Computed values

At the r²SCAN+rVV10 level, Ag1 Br6 Cs2 Hg1 (space group I4/mmm) shows a formation energy from the elements of -1.13 eV per atom. At the r2SCAN level, YbAlB4 (space group Pbam) shows a formation energy from the elements of -0.51 eV per atom. At the r2SCAN level, Gd2 H4 Ir1 Pt1 (space group Amm2) shows a formation energy from the elements of -0.76 eV per atom. According to r²SCAN+rVV10, Bi2 Cs4 Na1 (space group R-3m) has a formation energy from the elements of -0.52 eV per atom. According to r²SCAN+rVV10, Ga2 S3 (space group C2/m) (NM calculation) has a formation energy from the elements of -0.74 eV per atom. Experimentally, Ga2 S3 (Cc) has a formation enthalpy of -516.3 kJ/mol (298 K). According to r2SCAN, B6 Cd4 O13 (space group I-43m) has a formation energy from the elements of -2.15 eV per atom. At the r2SCAN level, Nb3 Os2 Re1 (space group P-3m1) shows a formation energy from the elements of -0.25 eV per atom. According to r2SCAN, MgAg2 (space group Cmcm) has a formation energy from the elements of -0.15 eV per atom. According to r2SCAN, delta-LiAlO2 has a formation energy from the elements of -2.94 eV per atom. Experiment gives LiAlO2 (P41212) a formation enthalpy of -1190 kJ/mol, or -3.08 eV/atom (298 K, Kubaschewski's thermochemical tables). According to r²SCAN+rVV10, Hg3 O4 S1 (space group P21/m) has a formation energy from the elements of -0.90 eV per atom. According to r2SCAN, Cu2 Li1 S2 (space group P-4m2) has a formation energy from the elements of -0.61 eV per atom. According to r²SCAN+rVV10, Cu2 Se1 (space group P43212) has a formation energy from the elements of -0.09 eV per atom. Experimentally, Cu2 Se1 (α) has a formation enthalpy of -59.3 kJ/mol (298.15 K, direct synthesis calorimetry). At the PBEsol level, Ba1 Li6 Zn2 (space group P4/mmm) shows a formation energy from the elements of -0.03 eV per atom. According to r²SCAN+rVV10, BaCa2I6 (space group P-31m) has a formation energy from the elements of -1.88 eV per atom. According to r2SCAN, B1 Li1 O2 (space group Pnma) has a formation energy from the elements of -2.54 eV per atom. Experiment gives B1 Li1 O2 (P21/c) a formation enthalpy of -1032.2 kJ/mol (298.15 K). According to r2SCAN, Ac2 Be1 O4 (space group P21/c) has a formation energy from the elements of -3.42 eV per atom. At the r²SCAN+rVV10 level, Br4 Cd1 I2 Tl4 (space group P4/mnc) shows a formation energy from the elements of -0.89 eV per atom. At the r²SCAN+rVV10 level, hexagonal Rb3Bi (space group P63/mmc) shows a formation energy from the elements of -0.48 eV per atom. At the r2SCAN level, Li1 Si1 Zn1 (space group F-43m) shows a formation energy from the elements of -0.04 eV per atom. According to r2SCAN, Ca1 Mg1 N2 Zn1 (space group P-3m1) has a formation energy from the elements of -0.76 eV per atom. According to r²SCAN+rVV10, Bi2 I1 In1 Se4 (space group P3m1) has a formation energy from the elements of -0.52 eV per atom. At the PBE level, CaPt2CdH (space group P4/mmm) shows a formation energy from the elements of -0.59 eV per atom. According to r2SCAN, B2 F2 O3 Pb1 (space group P31m) has a formation energy from the elements of -2.60 eV per atom. At the r2SCAN level, Br2 I1 Li3 (space group P-3m1) shows a formation energy from the elements of -1.59 eV per atom. At the r²SCAN+rVV10 level, I6 K2 Mg1 Pb1 (space group P312) shows a formation energy from the elements of -1.22 eV per atom. According to r²SCAN+D4, Te2O3F2 (space group Pmn21) has a formation energy from the elements of -1.45 eV per atom. According to r²SCAN+rVV10, Br2 Ca1 Cl1 Tl1 (space group Amm2) has a formation energy from the elements of -1.86 eV per atom. According to r²SCAN+rVV10, Nb1 Rb1 S3 (space group P63mc) has a formation energy from the elements of -1.26 eV per atom. At the r2SCAN level, C2 Hg1 Mg1 O6 (space group R-3) shows a formation energy from the elements of -1.63 eV per atom. At the r2SCAN level, Ru1 Zn1 (space group P4/nmm) shows a formation energy from the elements of -0.07 eV per atom. According to r2SCAN, Al2 Ge2 Tb1 (space group P-3m1) has a formation energy from the elements of -0.50 eV per atom. At the r2SCAN level, Al1 Li1 Mo1 Si1 (space group I-4m2) shows a formation energy from the elements of -0.26 eV per atom.